Crystal & Symmetry & Functional & Remark & Result & observed \\
\hline
Li2HgSiSe4 & I-4 & PBEsol & - & c33 48.04 GPa; c44 19.84 GPa; Poisson's ratio ν_H in the Hill approximation 0.331; isotropic aggregate V_P 3.318 km/s; transverse sound velocity v_t of the polycrystalline aggregate 1.669 km/s; Debye temperature Θ_D from the average sound velocity 193.4 K & - \\
rhombohedral BaTiO3 & - & PBEsol & - & c33 253.1 GPa; c44 45.31 GPa; Poisson's ratio ν_H in the Hill approximation 0.292; isotropic aggregate V_P 5.790 km/s; transverse sound velocity v_t of the polycrystalline aggregate 3.136 km/s; Debye temperature Θ_D from the average sound velocity 446.7 K & BaTiO3 (P4mm): Poisson's ratio 0.325 (298 K), longitudinal speed of sound 5.5 km/s (sample density 5.6 g/cm3), transverse speed of sound 3.03 km/s (density 5.5 g/cm3) \\
2H-AlN & - & PBEsol & - & c33 357.2 GPa; c44 110.8 GPa; Poisson's ratio ν_H in the Hill approximation 0.253; empirically estimated Vickers hardness 18.02 GPa; isotropic aggregate V_P 10.54 km/s; transverse sound velocity v_t of the polycrystalline aggregate 6.061 km/s & C33 395 GPa (hexagonal, single crystal, 298 K), C44 125 GPa (wurtzite, 298 K), Poisson's ratio 0.24 (ceramic, 298 K, hot-pressed), Knoop hardness 12 GPa (295 K), longitudinal speed of sound 10.72 km/s (ceramic, hot pressed, 1% porosity), transverse speed of sound 6333 m/s (wurtzite) \\
Ba2ZrSnO6 & I4/m & PBEsol & - & c33 297.5 GPa; c44 87.77 GPa; Poisson's ratio ν_H in the Hill approximation 0.253; isotropic aggregate V_P 6.490 km/s; transverse sound velocity v_t of the polycrystalline aggregate 3.733 km/s; Debye temperature Θ_D from the average sound velocity 508.5 K & - \\
CaAgZnSi2 & I-4m2 & LDA & - & c33 182.7 GPa; c44 58.12 GPa; Poisson's ratio ν_H in the Hill approximation 0.265; isotropic aggregate V_P 5.544 km/s; transverse sound velocity v_t of the polycrystalline aggregate 3.138 km/s; Debye temperature Θ_D from the average sound velocity 400.3 K & - \\
CdZn3O4 & P-4m2 & PBEsol & - & c33 160.8 GPa; c44 43.72 GPa; Poisson's ratio ν_H in the Hill approximation 0.393; isotropic aggregate V_P 5.366 km/s; transverse sound velocity v_t of the polycrystalline aggregate 2.251 km/s; Debye temperature Θ_D from the average sound velocity 324.6 K & - \\
KGaO2 & P-3m1 & PBEsol & - & c33 278.5 GPa; c44 37.85 GPa; Poisson's ratio ν_H in the Hill approximation 0.283; isotropic aggregate V_P 6.355 km/s; transverse sound velocity v_t of the polycrystalline aggregate 3.493 km/s; Debye temperature Θ_D from the average sound velocity 503.7 K & - \\
ordered Ta2Ga0.5In0.5C & P-6m2 & PBEsol & - & c33 318.6 GPa; c44 137.9 GPa; Poisson's ratio ν_H in the Hill approximation 0.255; isotropic aggregate V_P 5.202 km/s; transverse sound velocity v_t of the polycrystalline aggregate 2.985 km/s; Debye temperature Θ_D from the average sound velocity 403.6 K & - \\
Rh2PtCuAl4 & R-3m & PBEsol & - & c33 329.2 GPa; c44 55.58 GPa; Poisson's ratio ν_H in the Hill approximation 0.338; isotropic aggregate V_P 5.618 km/s; transverse sound velocity v_t of the polycrystalline aggregate 2.778 km/s; Debye temperature Θ_D from the average sound velocity 391.2 K & - \\
ZnTlAsSe & R3m & PBEsol & - & c33 92.52 GPa; c44 19.17 GPa; Poisson's ratio ν_H in the Hill approximation 0.316; isotropic aggregate V_P 3.498 km/s; transverse sound velocity v_t of the polycrystalline aggregate 1.816 km/s; Debye temperature Θ_D from the average sound velocity 203.1 K & - \\
ordered Cs0.8K0.2F & I4 & PBEsol & - & c33 41.41 GPa; c44 8.46 GPa; Poisson's ratio ν_H in the Hill approximation 0.303; isotropic aggregate V_P 2.988 km/s; transverse sound velocity v_t of the polycrystalline aggregate 1.589 km/s; Debye temperature Θ_D from the average sound velocity 181.0 K & - \\
BaAgAu2Ga & I-4m2 & PBEsol & - & c33 94.05 GPa; c44 16.56 GPa; Drude plasma energy ħω_p averaged over directions 4.923 eV; free-carrier plasma energy in the ab plane 5.371 eV; c-axis unscreened plasma energy 3.874 eV; (ρλ)_avg over directions 15.63 10⁻¹⁶ Ω m² & - \\
BaTlO6I & P312 & PBEsol & - & c33 81.71 GPa; c44 29.88 GPa; Poisson's ratio ν_H in the Hill approximation 0.335; isotropic aggregate V_P 4.274 km/s; transverse sound velocity v_t of the polycrystalline aggregate 2.130 km/s; Debye temperature Θ_D from the average sound velocity 278.9 K & - \\
V2WTi2 & R-3m & PBEsol & - & c33 206.0 GPa; c44 46.12 GPa; Drude plasma energy ħω_p averaged over directions 4.979 eV; free-carrier plasma energy in the ab plane 5.269 eV; c-axis unscreened plasma energy 4.342 eV; (ρλ)_avg over directions 7.468 10⁻¹⁶ Ω m² & - \\
Ba2IrH5 & I4mm & PBEsol & - & c33 73.51 GPa; c44 15.34 GPa; Poisson's ratio ν_H in the Hill approximation 0.296; isotropic aggregate V_P 3.208 km/s; transverse sound velocity v_t of the polycrystalline aggregate 1.725 km/s; Debye temperature Θ_D from the average sound velocity 228.4 K & - \\
Ti2SSeTe2 & P3m1 & r2SCAN+rVV10 & - & c33 34.06 GPa; c44 9.64 GPa; Poisson's ratio ν_H in the Hill approximation 0.246 & - \\
Ba2IrZnN & P4/mmm & HISS & - & c33 333.5 GPa; c44 23.82 GPa; Poisson's ratio ν_H in the Hill approximation 0.279; isotropic aggregate V_P 3.893 km/s; transverse sound velocity v_t of the polycrystalline aggregate 2.156 km/s; Debye temperature Θ_D from the average sound velocity 243.4 K & - \\
CaNi3Zn2 & P6/mmm & PBEsol & - & c33 236.0 GPa; c44 67.29 GPa; Drude plasma energy ħω_p averaged over directions 4.684 eV; free-carrier plasma energy in the ab plane 3.155 eV; c-axis unscreened plasma energy 6.777 eV; (ρλ)_avg over directions 11.50 10⁻¹⁶ Ω m² & - \\
Ba4N2FI & R-3m & PBEsol0 & - & c33 76.60 GPa; c44 22.48 GPa; Poisson's ratio ν_H in the Hill approximation 0.297; isotropic aggregate V_P 3.679 km/s; transverse sound velocity v_t of the polycrystalline aggregate 1.977 km/s; Debye temperature Θ_D from the average sound velocity 221.5 K & - \\
V2Te & P4/nmm & rVV10 & - & c33 79.94 GPa; c44 11.05 GPa; Poisson's ratio ν_H in the Hill approximation 0.327 & - \\
FeRu2Al & R-3m & PBEsol & - & c33 440.0 GPa; c44 110.0 GPa; maximum zone-centre vibrational frequency of the computational cell 349.6 cm^-1; largest local spin magnetic moment μ_spin 2.740 Bohr magnetons; Poisson's ratio ν_H in the Hill approximation 0.282; isotropic aggregate V_P 6.617 km/s & - \\
SrCaAg2Ga2 & P-3m1 & optPBE-vdW & - & c33 45.06 GPa; c44 20.15 GPa; Poisson's ratio ν_H in the Hill approximation 0.295; isotropic aggregate V_P 3.587 km/s; transverse sound velocity v_t of the polycrystalline aggregate 1.936 km/s; Debye temperature Θ_D from the average sound velocity 221.4 K & - \\
La3Ni2Au & P4/mmm & PBEsol & - & c33 102.2 GPa; c44 7.91 GPa; Poisson's ratio ν_H in the Hill approximation 0.415; isotropic aggregate V_P 3.142 km/s; transverse sound velocity v_t of the polycrystalline aggregate 1.200 km/s; Debye temperature Θ_D from the average sound velocity 143.4 K & - \\
V6C3N & R3 & PBEsol & - & c33 453.3 GPa; c44 144.0 GPa; Poisson's ratio ν_H in the Hill approximation 0.296; isotropic aggregate V_P 8.811 km/s; transverse sound velocity v_t of the polycrystalline aggregate 4.745 km/s; Debye temperature Θ_D from the average sound velocity 735.1 K & - \\
FrRuCl6 & R-3 & PBEsol & not the ground state & c33 25.76 GPa; c44 2.63 GPa; maximum zone-centre vibrational frequency of the computational cell 347.3 cm^-1; Poisson's ratio ν_H in the Hill approximation 0.324; isotropic aggregate V_P 1.941 km/s; transverse sound velocity v_t of the polycrystalline aggregate 0.990 km/s & - \\
Ti3Pt2Si & P4/mmm & optB88-vdW & - & c33 298.2 GPa; c44 77.94 GPa; Poisson's ratio ν_H in the Hill approximation 0.332; isotropic aggregate V_P 5.080 km/s; transverse sound velocity v_t of the polycrystalline aggregate 2.548 km/s; Debye temperature Θ_D from the average sound velocity 343.4 K & - \\
Sn3S2Se2Te2 & P3m1 & rVV10 & - & c33 32.55 GPa; c44 7.43 GPa; Poisson's ratio ν_H in the Hill approximation 0.338 & - \\
Zr2S3Te & P3m1 & rVV10 & - & c33 42.77 GPa; c44 9.54 GPa; Poisson's ratio ν_H in the Hill approximation 0.254 & - \\
LaTiNi2Zn & I-4m2 & PBEsol & - & c33 145.1 GPa; c44 8.40 GPa; Poisson's ratio ν_H in the Hill approximation 0.431; isotropic aggregate V_P 4.189 km/s; transverse sound velocity v_t of the polycrystalline aggregate 1.457 km/s; Debye temperature Θ_D from the average sound velocity 192.5 K & - \\
CaCu2GeSi & I4mm & PBEsol & - & c33 173.9 GPa; c44 53.83 GPa; Drude plasma energy ħω_p averaged over directions 5.963 eV; free-carrier plasma energy in the ab plane 5.482 eV; c-axis unscreened plasma energy 6.823 eV; (ρλ)_avg over directions 12.10 10⁻¹⁶ Ω m² & - \\
ordered AlP0.75As0.25 & R-3m & r²SCAN & - & c33 183.3 GPa; c44 63.67 GPa; Poisson's ratio ν_H in the Hill approximation 0.245; isotropic aggregate V_P 7.386 km/s; transverse sound velocity v_t of the polycrystalline aggregate 4.292 km/s; Debye temperature Θ_D from the average sound velocity 555.7 K & - \\
Ba5Mg & P4/mmm & PBEsol & - & c33 10.65 GPa; c44 10.21 GPa; Drude plasma energy ħω_p averaged over directions 2.187 eV; free-carrier plasma energy in the ab plane 2.434 eV; c-axis unscreened plasma energy 1.579 eV; (ρλ)_avg over directions 24.63 10⁻¹⁶ Ω m² & - \\